| Formula | Symmetry | System | experiment | Method | Remark | Result |
|---|---|---|---|---|---|---|
| Cu2Ga3Al3 | P-4m2, tetragonal | at a pressure of 5 GPa | - | PBE | - | density of electronic states g(E) within roughly 0.2 eV on either side of the Fermi level 0.328 states/eV per atom |
| PTO | Amm2, orthorhombic | +1.5% (001) biaxial strain | - | HSEsol | - | calculated minimum direct energy gap 3.591 eV |
| MnCoNi2 | Pmmm, orthorhombic | - | - | PBEsol | - | density of electronic states g(E) within roughly 0.2 eV on either side of the Fermi level 1.056 states/eV per atom; mean carrier speed at the Fermi energy 2.428 10⁵ m/s; spin polarization P close to the Fermi level -11.06 %; largest atomic spin magnetic moment 2.935 μB |
| Mg2SnSiO6 | R3 | +2.4% uniaxial strain along [0001] | - | r2SCAN | - | atomic volume 10.1 Å³/atom |
| CoCdSb2S2 | Pm | - | - | PET-OMat-S (machine-learned potential) | - | bulk modulus 73 GPa |
| MgCdSn2O6 | Pmn21, orthorhombic | +0.75% (001) biaxial strain | - | MACE-MPA-0 (machine-learned potential) | - | atomic volume 12.0 Å³/atom |
| TiMoRu2 | P4/mmm, tetragonal | - | - | r2SCAN | without LO-TO splitting | highest phonon wavenumber at q = 0 (without LO–TO splitting) 287 1/cm |
| CdAg | Pm-3m | - | - | LAK | doubtful | mean carrier speed at the Fermi energy 14.69 10⁵ m/s |
| WTi2SiO8 | Pm, monoclinic | - | - | PBEsol | - | density of electronic states g(E) within roughly 0.4 eV on either side of the Fermi level 0.343 states/eV per atom |
| RbKH4N2 | Pm, monoclinic | -1.5% axial strain in the [100] direction | - | LDA | - | atomic volume 12.6 Å³/atom |
| GaBNAs | P-6m2, hexagonal | ε = +2% along [11-20], all other strain components zero | - | LDA | - | calculated minimum direct energy gap 0.800 eV |
| α-silicon nitride | P31c, trigonal | - | formation enthalpy = -828.7 kJ/mol (powder, 298.15 K, fluorine combustion calorimetry) | PET-MAD-S 1.6 (machine-learned potential) | - | formation enthalpy -1.30 eV per atom |
| VSTe | P3m1, trigonal | - | - | rVV10 | - | net magnetization 0.34 Bohr magnetons per atom |
| barium aluminum tantalate | P4/mmm, tetragonal | - | - | r2SCAN | - | atomic volume 12.9 Å³/atom |
| BiInN2 | R-3m | - | - | PBE | without LO-TO splitting | highest phonon wavenumber at q = 0 (without LO–TO splitting) 437 1/cm |
| YGa2AlN4 | Pm, monoclinic | - | - | PET-OMat-S (machine-learned potential) | without LO-TO splitting | highest phonon wavenumber at q = 0 (without LO–TO splitting) 760 1/cm |
| RuNi2Si6 | P-3m1 | +2.4% biaxial strain in the (0001) plane | - | BLYP | - | density of electronic states g(E) within roughly 0.2 eV on either side of the Fermi level 0.285 states/eV per atom |
| HfSiC2 | P63mc, hexagonal | -1.5% (0001) biaxial strain | - | PBEsol | - | strain perpendicular to the (0001) plane 1.368 % |
| In6As3SbP2 | P31m, trigonal | - | - | HSE03 | - | calculated energy gap 0.61 eV |
| LiAu2As2 | I4/mmm, tetragonal | - | - | PBE | - | atomic volume 21.3 Å³/atom |
| PbSi2N4 | Cc | - | - | PBE | without LO-TO splitting | highest phonon wavenumber at q = 0 (without LO–TO splitting) 975 1/cm |
| YSc4InN6 | P4mm, tetragonal | - | - | PET-OMat-S (machine-learned potential) | - | bulk modulus 171 GPa |
| La2MnAlO6 | P4/mmm, tetragonal | - | - | PBE | - | atomic volume 11.6 Å³/atom |
| SnSiO4 | Cmmm | +2% biaxial strain in the (001) plane, other dimensions held | - | PBEsol+D3(BJ) | - | hole conductivity effective mass (directional harmonic mean) 1.408 mₑ |